compound & space group & case & functional & remark & result & measured \\
\hline
triclinic F48In8P7Rh & P1 & - & r²SCAN & - & bulk modulus 12 GPa & - \\
monoclinic Ba2O8Sn3 & C2/m & - & r²SCAN+U & - & shear modulus 37 GPa; Young's modulus 100 GPa & - \\
tetragonal Be8P16Si4Sn3V & I-4 & - & HSEsol & - & net magnetic moment 0.00 μB/atom & - \\
rhombohedral Ga4HgSb4Te & R3m & - & r²SCAN with spin-orbit coupling & - & inversion energy by r2SCAN (negative if inverted) -0.01 eV & - \\
orthorhombic ordered Mg0.5Zn0.5O & Pmc2_1 & - & HSE06 (on a learned potential's structures, which DFT didn't relax again where its forces were small, with any size correction from that potential's own relaxations, and in HSE06's lattice) & - & migration barrier for interstitial H along the easiest path, by HSE06 0.73 eV & - \\
cubic Hf2OsRh & Fm-3m & - & r²SCAN & - & formation energy -0.82 eV/atom & - \\
monoclinic B2Cu2SSe3 & C2 & neutral V_Cu center, copper-rich environment & r²SCAN & - & formation energy -0.04 eV & - \\
rhombohedral ordered SnSe0.0625S1.9375 (10-14) & R3m & - & r²SCAN & may be polar & surface energy 0.46 J/m2 & - \\
anti-ThCr2Si2-type Er2BiO2 & I4/mmm & - & r²SCAN & - & elongation of the equilibrium shape 1; flatness of the equilibrium shape 1.062; share of the equilibrium shape on its main form of face 38 %; mean surface energy of the equilibrium shape 0.93 J/m²; formation energy of a 5 nm particle -2.857 eV per atom; sphericity of the equilibrium shape 0.92 & - \\
tetragonal SnTa8 & I4/mmm & - & GGA-PBEsol & - & formation energy -0.01 eV/atom & - \\
zinc-blende CdS & F-43m & - & r²SCAN & - & volume 25.3 Å³/atom & volume = 24.81 Å³/atom (diffraction) \\
orthorhombic S2TeY4 (130) & Cmcm & - & r²SCAN & - & work function 2.76 eV & - \\